Simulation summary

Ba2Ni2O5 (P3m1) by r2SCAN+U => magnetic moment 0.11 μ_B/atom
demicheleite-(I) (bismuth sulfoiodide) (Pnma) by an optimally tuned hybrid with spin-orbit coupling => computed band gap 1.94 eV [experimental value: band gap = 1.59 eV]
NeVOF2 (P4mm) by r2SCAN+rVV10 => volume per atom 11.3 Å^3/atom
BaAg4TeSe2 (P4/mmm) by r2SCAN+rVV10 => volume per atom 24.4 Å^3/atom
Li5CuO4 (C2/m) by r2SCAN => volume per atom 9.3 Å^3/atom
EuRu2Si2 (I4/mmm) by r2SCAN => K0 113 GPa
KNO2 (Cm) by r2SCANh => formation enthalpy -0.96 eV/atom [experimental value: formation enthalpy = -370.2 kJ/mol (monoclinic, 298 K)]
Mn2F5 (C2/c) by r2SCAN+U fit to orders, Monte Carlo => antiferromagnetic ordering temperature T_N by total-energy mapping 105 K [experimental value: Mn2F5 (phase not stated): Néel temperature = 54 K (magnetic measurements)]